When intermetallic W₃Nb (Pmm2) is calculated with SevenNet-0 (machine-learned potential) (remark: without LO-TO splitting), the highest-frequency Γ mode without LO–TO splitting is 265 cm^-1.
We ran MACE-MPA-0 (machine-learned potential) on LaCeIr2Ga6 (Amm2) (+2% biaxial strain in the (001) plane, other dimensions held) (remark: without LO-TO splitting) and found that its highest-frequency Γ mode without LO–TO splitting is 228 cm^-1.
We ran MACE-MPA-0 (machine-learned potential) on MgCu2-type Co₂La (remark: without LO-TO splitting) and found that its highest-frequency Γ mode without LO–TO splitting is 166 cm^-1.
We ran PET-MAD-S 1.6 (machine-learned potential) on Zn₄Mg₄S₅Se₃ (P3m1) (remark: without LO-TO splitting) and found that its highest-frequency Γ mode without LO–TO splitting is 400 cm^-1.
When CdLi₂Cl₂Br₂ (Cmmm) (in the unit cell of Li₂MgCl₂Br₂) is calculated with DFT-r2SCAN (remark: without LO-TO splitting), the highest-frequency Γ mode without LO–TO splitting is 313 cm^-1.
We ran DFT-r2SCAN on Ba2AuP (Fm-3m) (+1.5% biaxial strain in the (111) plane, other dimensions held) (remark: without LO-TO splitting) and found that its highest-frequency Γ mode without LO–TO splitting is 137 cm^-1.
We ran MACE-MPA-0 (machine-learned potential) on intermetallic HfVW (P3m1) (remark: without LO-TO splitting) and found that its highest-frequency Γ mode without LO–TO splitting is 185 cm^-1.
We ran SevenNet-0 (machine-learned potential) on Y5SbP4 (Immm) (+6.75% shear strain between [010] and [001]) (remark: without LO-TO splitting) and found that its highest-frequency Γ mode without LO–TO splitting is 294 cm^-1.
We ran DFT-r2SCAN on intermetallic W₅Mo₄ (I4/mmm) (-2% biaxial strain parallel to (100)) (remark: without LO-TO splitting) and found that its highest-frequency Γ mode without LO–TO splitting is 269 cm^-1.
We ran PET-MAD-S 1.6 (machine-learned potential) on gallium nitride (Ga₂N) (R-3m) (remark: without LO-TO splitting) and found that its highest-frequency Γ mode without LO–TO splitting is 281 cm^-1.
When strontium bismuth zirconium oxide (SrBi₂ZrO₆) (R-3) is calculated with DFT (LDA) (remark: without LO-TO splitting), the highest-frequency Γ mode without LO–TO splitting is 661 cm^-1.
When HgSb₂Te₂Cl₂ (C2/m) is calculated with DFT-PBEsol (remark: without LO-TO splitting), the highest-frequency Γ mode without LO–TO splitting is 172 cm^-1.
When KBaSeCl (P4/mmm) is calculated with PET-OMAD-S (machine-learned potential) (remark: without LO-TO splitting), the highest-frequency Γ mode without LO–TO splitting is 149 cm^-1.
When thallium cobalt chloride (TlCoCl₃) (P6₃/mmc) (-2.4% equibiaxial strain in (10-10), other strain components zero) is calculated with DFT-PBEsol (remark: without LO-TO splitting), the highest-frequency Γ mode without LO–TO splitting is 274 cm^-1.
We ran DFT-PBEsol on intermetallic Mn₂CoSn (F-43m) (uniaxially strained by +1.2% along [111]) (remark: doubtful; without LO-TO splitting) and found that its highest-frequency Γ mode without LO–TO splitting is 245 cm^-1.
When intermetallic Pb₄Bi (P-3m1) is calculated with DFT-PBEsol (remark: without LO-TO splitting), the highest-frequency Γ mode without LO–TO splitting is 69 cm^-1.
We ran DFT-PBEsol on GaIn₄BP₆ (C222) (remark: without LO-TO splitting) and found that its highest-frequency Γ mode without LO–TO splitting is 560 cm^-1.
When intermetallic Zr₂Co₂Ag (Immm) (+1.5% equibiaxial strain in (001), other strain components zero) is calculated with EAM (force field) (remark: doubtful: it relaxed to a cell whose proportions differ from the given one's by over 8%; without LO-TO splitting), the highest-frequency Γ mode without LO–TO splitting is 285 cm^-1.
We ran DFT-PBEsol on MgZn2O3 (P3m1) (at 20 GPa) (remark: without LO-TO splitting) and found that its highest-frequency Γ mode without LO–TO splitting is 674 cm^-1.
We ran PET-OMat-S (machine-learned potential) on SnAg₂S₂Te (Imm2) (remark: without LO-TO splitting) and found that its highest-frequency Γ mode without LO–TO splitting is 321 cm^-1.
When intermetallic Pd₂In₃ (P-3m1) (uniaxially strained by +2.4% along [0001]) is calculated with DFT-HSE06 (remark: doubtful: the k-mesh, or the interpolation on it, may be too coarse; without LO-TO splitting), the highest-frequency Γ mode without LO–TO splitting is 169 cm^-1.
As measured, Ga2O3 (corundum, R-3c) has a highest zone-centre phonon of 686.7 cm⁻¹ (film, Raman scattering). We ran DFT-r2SCAN on α-Ga2O3 (R-3c) (+2% biaxial strain in the (10-10) plane) (remark: without LO-TO splitting) and found that its highest-frequency Γ mode without LO–TO splitting is 680 cm^-1.
Experimentally, InAs (P63mc) has a highest zone-centre phonon of 217.2 cm⁻¹ (nanostructure, 78 K, Raman scattering). We ran DFT-r2SCAN on WZ InAs (remark: without LO-TO splitting) and found that its highest-frequency Γ mode without LO–TO splitting is 212 cm^-1.
We ran MACE-MPA-0 (machine-learned potential) on intermetallic Ti₄WCu₃ (P4/mmm) (remark: without LO-TO splitting) and found that its highest-frequency Γ mode without LO–TO splitting is 231 cm^-1.